First-principles data

crystal; symmetry; system; theory; computed Eg^dir [eV]; experiment
cotunnite-type SnCl2; -; using the r2SCAN-rVV10 relaxed structure; HSE06 with spin-orbit coupling; 4.10; band gap 3.9 eV (300 K, diffuse reflectance)
ZnS2; Pa-3; on the r2SCAN structure; evGW0; 3.28; -
monoclinic Bi2O3; -; r2SCAN-optimized structure; B3LYP; 4.04; Bi2O3 (β, tetragonal, P-421c): band gap 2.58 eV
chalcopyrite CuAlSe2; #122; -; vdW-DF2; 0.50; band gap 2.67 eV (295 K)
PbFeO(BO3); #62; -; DFT-HSE06; 3.56; -
PtS; P42/mmc; on the r2SCAN structure; CAM-B3LYP; 4.76; band gap 0.64 eV (tetragonal, B17, polycrystal, thermal gap, p-type)
Cs2ZnGe3Te8; #19; using the r2SCAN-rVV10 relaxed structure; G₀W₀@HSE06; 1.56; band gap 1.07 eV (orthorhombic)
antifluorite K2S; -; -; r²SCANh; 3.50; -
Mg3Sb2; P-3m1; on the r2SCAN+rVV10 structure; PBE0; 2.41; -
KSb; #14; using the r2SCAN-rVV10 relaxed structure; LC-ωPBE; 5.38; band gap 0.9 eV
Ba6SbB3S12; #14; -; vdW-DF2; 2.64; -
PbHfO3; #55; -; DFT-PBEsol; 2.65; band gap 3.4 eV (perovskite, optical measurement)
ZrGeTe4; Cmc21; on the r2SCAN+rVV10 structure; r²SCAN0; 1.61; -
LBO (LiB3O5); #33; -; r²SCAN0; 9.57; band gap 7.78 eV (298 K, direct)
rhombohedral AgTaO3; #161; r2SCAN-optimized structure; G₀W₀@r²SCAN; 3.77; -
CdP4; #14; r2SCAN-optimized structure; G₀W₀@r²SCAN, plus r²SCAN's shift by spin-orbit coupling; 1.20; band gap 1.15 eV (monoclinic, polycrystal, thermal gap from electrical measurements, resistivity and Hall constant)
BiCdO2Cl; #11; using the r2SCAN-rVV10 relaxed structure; PBE0; 4.99; -
cubic SrGeO3; -; -; DFT-PBEsol; 1.01; smallest direct gap 3.5 eV (cubic perovskite)
Cs2SnI6 double perovskite; -; using the r2SCAN-rVV10 relaxed structure; QSGW; 2.06; -
SrCd2Sb2; #164; using the r2SCAN-rVV10 relaxed structure; evGW0; 0.76; -
olivine-type BeAl2O4; -; r2SCAN-optimized structure; an optimally tuned hybrid; 10.15; band gap 9.0 eV (single crystal, 300 K, estimate from VUV reflection and luminescence excitation spectra)
brunogeierite (Fe2GeO4); -; structure optimized with r2SCAN+U; G₀W₀@r²SCAN+U; 2.00; optical gap 2.3 eV (spinel, single crystal, approximate, optical absorption edge)
CsLu7S11; Cmce; -; PBE0; 3.68; -
rock-salt RbI; -; using the r2SCAN-rVV10 relaxed structure; DFT-HSE06; 4.93; band gap 6.1 eV (rocksalt)